Simulation summary

| compound | symmetry | system | lab value | method | result |
|---|---|---|---|---|---|
| monoclinic titanium tantalum copper carbide Ti₁₂Ta₁₂CuC₁₂ | Pm | spin polarisation off | - | r2SCAN | ΔHf -0.6 eV per atom |
| tetragonal lithium manganese oxide Li₃Mn₄O₈ | P4₃2₁2 | - | - | r2SCAN+U | compression modulus 110 GPa |
| orthorhombic intermetallic FeNiSn | Cmcm | (011) slab | - | r2SCAN | γ_surf 1.4 J/m2 |
| GeI2 | Fddd | - | GeI2 (P-3m1): band gap = 2.59 eV (optical measurement) | HSE06 | calculated minimum direct band gap 2.59 eV |
| triclinic mercury tin selenide HgSn₁₁Se₂₂ | P1̄ | - | - | r2SCAN+rVV10 | weighted surface energy of the Wulff shape 0.27 J/m2; area fraction of the dominant facet family in the Wulff shape 49 %; flatness of the Wulff construction 2.87; elongation of the crystal's equilibrium form 1.03; ECS sphericity 0.77; E_form (5 nm NP) -0.337 eV per atom |
| UO2(SO4) | P-1 | - | - | r2SCAN+rVV10 | net magnetization 0.0 μ_B/atom |
| trigonal zinc metagermanate | P3̄1c | - | - | r2SCAN | net magnetization 0.0 μ_B/atom |
| CuHgTeBr | Pmma | (012) surface | - | r2SCAN+rVV10 | γ_surf 0.3 J/m2 |
| tetragonal intermetallic LaPd₂Ga₂ | I4/mmm | - | - | r2SCAN | calculated bandgap energy 0.0 eV |
| Rh3Al2 | I4/mmm | (001) surface | - | r2SCAN | WF 4.3 eV |
| trigonal SrTaSbO₆ | P312 | - | - | HSE06 | net magnetization 0.0 μ_B/atom |
| rhombohedral intermetallic Cs₈ThPt₆ | R3̄ | - | - | r2SCAN+rVV10 | net magnetization 0.0 μ_B/atom |
| hexagonal boron nitride | P6₃mc | - | BN (h-BN, P63/mmc): band gap = 6.1 eV | r2SCAN+rVV10 | calculated bandgap energy 6.0 eV |
| trigonal Ge₄₀Sb₇ | P31m | - | - | r2SCAN+rVV10 | net magnetization 0.0 μ_B/atom |
| MnHg8P14S | Cm | - | - | HSE06 | calculated bandgap energy 0.0 eV |
| cubic intermetallic SmPd₂Pb | Fm3̄m | (210) slab | - | r2SCAN | γ_surf 1.1 J/m2 |